DFT results

crystal, symmetry, case, functional, remark, result, experiment
B2C2Li3Rh, R-3m, -, r²SCAN, the magnetic order is undecided, largest atomic moment 0.37 μB; magnetisation 0.05 T; size of the spin polarisation at Fermi level 30 %; lead of parallel spins over the best other order 0.0 meV per magnetic atom, -
titanium selenide (TiSe), I4_1md, -, r²SCAN, -, net magnetic moment 0.00 μB/atom, -
thallium copper hafnium selenide (TlCuHfSe3), Cmcm, temperature: 300, "Boltzmann equation in PET-MAD, on a structure that the potential relaxed and DFT didn't", -, share of the lattice thermal conductivity that is tunnelling between modes at 300 K by the Boltzmann equation in a learned potential 14 %; share of the heat-carrying phonons' scattering that is by four-phonon collisions at 300 K by the Boltzmann equation in a learned potential 17 %; free path beyond which half of the heat is carried at 300 K by the Boltzmann equation in a learned potential 4.0 nm, -
zirconium fluoride (ZrF4), P4_2/m, -, r²SCAN, -, density 4.58 g/cm³; energy above competing phases -345 meV/atom; cohesive energy 5.89 eV/atom, "ZrF4 (C2/c): cohesive energy 5.85 eV per atom (heats of formation); ZrF4 (monoclinic, C2/c): density 4.6 g/cm³ (single crystal)"
sodium beryllium aluminum fluoride (Na2Be3Al2F14), P1, -, r2SCAN+rVV10, -, volume 12.6 Å³/atom, -
potassium bismuth sulfide (KBiS2), P4_122, -, r2SCAN+rVV10, -, volume 28.7 Å³/atom, "KBiS2 (R-3m): volume 27.18 Å³/atom (293 K, diffraction)"
CsH3Li2O3, P2_1/m, -, "r2SCAN, of the electrons alone, at long wavelengths", -, refractive index 1.598; birefringence 0.009, -
Cd7Te6I2, P-4m2, -, r2SCAN+rVV10, -, volume 36.0 Å³/atom, -